Simulation summary

Sb2Te3 (C2/m) by r²SCAN+rVV10 → calculated band gap E_g 0.3 eV [measured: Sb2Te3 (R-3m): band gap 0.28 eV]